Calculated properties

According to DFT-PBEsol, B2 LaMg (Pm-3m) (-1% [001] uniaxial strain) has a calculated density of 4.548 g/cm3, a mean nearest-neighbour distance of 3.383 angstrom, a distance from lanthanum to the closest atom in its first coordination shell of 3.383 angstrom, a longest La bond length in the first coordination shell of 3.383 angstrom and a strain averaged over the two transverse directions of 0.397 %.

According to DFT-PBEsol, ordered K₂Te₀.₇₅Se₀.₂₅ (Pm-3m) has a calculated density of 2.531 g/cm3, a mean nearest-neighbour distance of 3.400 angstrom, an a-axis length of 7.980 angstrom, a mean Te–neighbor distance (8 nearest neighbors) of 3.484 angstrom and a mean Se–neighbor distance (8 nearest neighbors) of 3.372 angstrom.

At the DFT-PBEsol level, NaCl-type SrTe (+2.4% (110) biaxial strain) shows a calculated density of 4.805 g/cm3, a mean nearest-neighbour distance of 3.317 angstrom, a distance from strontium to the closest atom in its first coordination shell of 3.317 angstrom, a longest Sr bond length in the first coordination shell of 3.382 angstrom and a relative change in the (110) interplanar spacing of -1.592 %. As measured, unstrained SrTe (rock-salt, Fm-3m) has a density of 4.83 g/cm³.

According to DFT-PBEsol, ordered Cd₀.₅Hg₀.₅S (R3m) has a calculated density of 6.228 g/cm3, a mean nearest-neighbour distance of 2.533 angstrom, an a-axis length of 4.147 angstrom, a lattice constant c of 20.25 angstrom and a mean bond length between the Hg site and its 4 nearest neighbours of 2.545 angstrom.

According to DFT-PBEsol, Heusler AlNi₂Hf (Fm-3m) has a calculated density of 9.846 g/cm3, a mean nearest-neighbour distance of 2.605 angstrom, an a-axis length of 6.017 angstrom and a mean bond length between the Ni site and its 8 nearest neighbours of 2.605 angstrom. In experiments on AlNi2Hf (Fm-3m), a = 6.08 Å.

According to DFT-PBEsol, Au (Fm-3m) has a calculated density of 19.22 g/cm3, a mean nearest-neighbour distance of 2.887 angstrom, an a-axis length of 4.083 angstrom and a mean bond length between the Au site and its 12 nearest neighbours of 2.887 angstrom. Experiment gives it a density of 19.3 g/cm³ (fc cubic, 293 K) and a = 4.078 Å (fcc).

At the DFT-PBEsol level, MoTiN2 (P-6m2) shows a calculated density of 7.500 g/cm3, a mean nearest-neighbour distance of 2.125 angstrom, an a-axis length of 2.867 angstrom, a lattice constant c of 5.346 angstrom and a mean bond length between the Mo site and its 6 nearest neighbours of 2.123 angstrom.

According to DFT-PBEsol, rock-salt NaCl (Fm-3m) (-1.5% biaxial strain in the (001) plane) has a calculated density of 2.278 g/cm3, a mean nearest-neighbour distance of 2.752 angstrom, a distance from chlorine to the closest atom in its first coordination shell of 2.752 angstrom, a longest Cl bond length in the first coordination shell of 2.812 angstrom and a relative change in the (001) interplanar spacing of 0.625 %. Measurements on unstrained NaCl (halite, Fm-3m) find a density of 2.16 g/cm³ (298 K).

At the DFT-PBEsol level, B2 AgMg (Pm-3m) shows a calculated density of 6.207 g/cm3, a mean nearest-neighbour distance of 2.843 angstrom, an a-axis length of 3.282 angstrom and a mean bond length between the Mg site and its 8 nearest neighbours of 2.843 angstrom. Experimentally, AgMg (Pm-3m) has a density of 6.013 g/cm³ (beta', single crystal, 350 K) and a = 3.302 Å (diffraction).

According to DFT-PBEsol, HgAl2S4 (Fd-3m) has a calculated density of 4.686 g/cm3, a mean nearest-neighbour distance of 2.435 angstrom, an a-axis length of 10.28 angstrom and a mean bond length between the Hg site and its 4 nearest neighbours of 2.490 angstrom. In the lab, it shows a density of 4.68 g/cm³ (spinel, metastable high-pressure phase, X-ray density) and a = 10.28 Å (spinel, metastable high-pressure phase).

At the DFT-r2SCAN level, scheelite-type NaO₄I shows a calculated density of 4.296 g/cm3. Measurements on NaO4I (I41/a) find a density of 4.12 g/cm³ (tetragonal, single crystal).

According to DFT-r2SCAN, In₂NP (R3m) has a calculated density of 5.593 g/cm3, a mean nearest-neighbour distance of 2.274 angstrom, an a-axis length of 3.839 angstrom, a lattice constant c of 19.16 angstrom and a mean bond length between the P site and its 4 nearest neighbours of 2.485 angstrom.

At the DFT-PBEsol level, TiSiO₄ (Cmmm) shows a calculated density of 4.274 g/cm3, a mean nearest-neighbour distance of 1.822 angstrom, an a-axis length of 6.225 angstrom, a lattice constant b of 6.283 angstrom, a lattice constant c of 2.780 angstrom and a mean bond length between the Ti site and its 6 nearest neighbours of 1.936 angstrom.

At the DFT-PBEsol level, rock-salt SrSe shows a calculated density of 4.630 g/cm3, a mean nearest-neighbour distance of 3.103 angstrom, an a-axis length of 6.206 angstrom and a mean bond length between the Sr site and its 6 nearest neighbours of 3.103 angstrom. Measurements on it find a density of 4.544 g/cm³ and a = 6.24 Å (NaCl type).

At the DFT-PBEsol level, Ti2Li (P63/mmc) shows a calculated density of 3.602 g/cm3, a mean nearest-neighbour distance of 2.634 angstrom, an a-axis length of 4.405 angstrom, a lattice constant c of 5.633 angstrom and a mean bond length between the Li site and its 11 nearest neighbours of 2.792 angstrom.

At the DFT-PBEsol level, CuAlIrRu (P3m1) shows a calculated density of 11.92 g/cm3, a mean nearest-neighbour distance of 2.574 angstrom, an a-axis length of 2.731 angstrom, a lattice constant c of 8.278 angstrom and a mean bond length between the Al site and its 12 nearest neighbours of 2.645 angstrom.

At the DFT-PBEsol level, rock-salt SrS (-0.75% (001) biaxial strain) shows a calculated density of 3.788 g/cm3, a mean nearest-neighbour distance of 2.962 angstrom, a distance from strontium to the closest atom in its first coordination shell of 2.962 angstrom, a longest Sr bond length in the first coordination shell of 2.991 angstrom and a relative change in the (001) interplanar spacing of 0.232 %. In experiments on unstrained SrS (NaCl type, Fm-3m), the density is 3.7 g/cm³.

At the DFT-PBEsol level, NiAs-type PtSb (P6₃/mmc) shows a calculated density of 12.76 g/cm3, a mean nearest-neighbour distance of 2.751 angstrom, an a-axis length of 4.173 angstrom, a lattice constant c of 5.466 angstrom and a mean bond length between the Pt site and its 8 nearest neighbours of 2.761 angstrom. In experiments on PtSb (P63/mmc), a = 4.132, c = 5.483 Å.

At the DFT-PBEsol level, Ir3Pt (P-6m2) shows a calculated density of 22.30 g/cm3, a mean nearest-neighbour distance of 2.696 angstrom, an a-axis length of 2.729 angstrom, a lattice constant c of 8.914 angstrom and a mean bond length between the Ir site and its 12 nearest neighbours of 2.722 angstrom.

According to DFT-PBEsol, Mo₃Nb (Fm-3m) has a calculated density of 10.01 g/cm3, a mean nearest-neighbour distance of 2.738 angstrom, an a-axis length of 6.323 angstrom, a mean Mo–neighbor distance (8 nearest neighbors) of 2.738 angstrom and a mean Nb–neighbor distance (8 nearest neighbors) of 2.738 angstrom.

At the DFT-PBEsol level, Li₄Cl₃F (Pm-3m) shows a calculated density of 2.186 g/cm3, a mean nearest-neighbour distance of 2.441 angstrom, an a-axis length of 4.882 angstrom, a mean Cl–neighbor distance (6 nearest neighbors) of 2.441 angstrom and a mean F–neighbor distance (6 nearest neighbors) of 2.441 angstrom.

At the DFT-PBEsol level, In₃La (Pm-3m) (+4.5% [110] uniaxial strain) shows a calculated density of 7.545 g/cm3, a mean nearest-neighbour distance of 3.300 angstrom, a distance from indium to the closest atom in its first coordination shell of 3.300 angstrom, a longest In bond length in the first coordination shell of 3.477 angstrom and a strain averaged over the two transverse directions of -1.154 %.

At the DFT-PBEsol level, Mg₄Ba (I4/mmm) shows a calculated density of 2.513 g/cm3, a mean nearest-neighbour distance of 3.165 angstrom, an a-axis length of 4.770 angstrom, a lattice constant c of 13.62 angstrom and a mean radius of the first coordination shell around the magnesium site of 3.044 angstrom.

At the DFT-PBEsol level, ordered InP₀.₇₅As₀.₂₅ (P-4m2) shows a calculated density of 4.991 g/cm3, a mean nearest-neighbour distance of 2.561 angstrom, an a-axis length of 4.197 angstrom, a lattice constant c of 11.84 angstrom and a mean bond length between the In site and its 4 nearest neighbours of 2.568 angstrom.

At the DFT-PBEsol level, chalcopyrite InAgS₂ shows a calculated density of 4.992 g/cm3, a mean nearest-neighbour distance of 2.486 angstrom, an a-axis length of 5.801 angstrom, a lattice constant c of 11.34 angstrom and a mean bond length between the S site and its 4 nearest neighbours of 2.493 angstrom. As measured, it has a density of 5 g/cm³ (chalcopyrite, X-ray) and a = 5.828, c = 11.19 Å (chalcopyrite, 298 K, low-temperature form).

At the DFT-r2SCAN level, BiLi₆Sb (P4/mmm) (1/1 SL) shows a calculated density of 4.308 g/cm3, a mean nearest-neighbour distance of 2.849 angstrom, a lattice constant c of 6.605 angstrom, a mean Sb–neighbor distance (8 nearest neighbors) of 2.842 angstrom and a mean Bi–neighbor distance (8 nearest neighbors) of 2.871 angstrom.

At the DFT-PBEsol level, TiZr₂C₃ (I4/mmm) shows a calculated density of 6.197 g/cm3, a mean nearest-neighbour distance of 2.216 angstrom, an a-axis length of 3.235 angstrom, a lattice constant c of 13.64 angstrom and a mean bond length between the Ti site and its 6 nearest neighbours of 2.258 angstrom.

At the PBE+D3(BJ) level, WSeTe (R3m) shows a calculated density of 9.791 g/cm3, a mean nearest-neighbour distance of 2.605 angstrom, an a-axis length of 3.395 angstrom, a lattice constant c of 19.90 angstrom and a mean bond length between the W site and its 6 nearest neighbours of 2.633 angstrom.

At the DFT-PBEsol level, Al₂PN (R3m) shows a calculated density of 2.747 g/cm3, a mean nearest-neighbour distance of 2.027 angstrom, an a-axis length of 3.447 angstrom, a lattice constant c of 17.44 angstrom and a mean bond length between the N site and its 4 nearest neighbours of 2.016 angstrom.

At the DFT-r2SCAN level, hexagonal diamond (C) shows a calculated density of 3.518 g/cm3, a mean nearest-neighbour distance of 1.538 angstrom, an a-axis length of 2.505 angstrom, a lattice constant c of 4.172 angstrom and a mean bond length between the C site and its 4 nearest neighbours of 1.544 angstrom. Experiment gives C (P63/mmc) a = 2.52, c = 4.12 Å (diffraction). Experiment gives C (lonsdaleite, P63/mmc) a density of 3.51 g/cm³.

At the DFT-PBEsol level, NbW (Pm-3m) shows a calculated density of 13.94 g/cm3, a mean nearest-neighbour distance of 2.777 angstrom, an a-axis length of 3.207 angstrom and a mean bond length between the Nb site and its 8 nearest neighbours of 2.777 angstrom.

According to DFT-PBEsol, Hf₂Si (I4/mcm) has a calculated density of 11.73 g/cm3, a mean nearest-neighbour distance of 2.706 angstrom, an a-axis length of 6.511 angstrom, a lattice constant c of 5.143 angstrom and a mean bond length between the Si site and its 10 nearest neighbours of 2.733 angstrom. As measured, it has a density of 11.685 g/cm³ (X-ray) and a = 6.553, c = 5.186 Å (polycrystal, X-ray powder diffraction).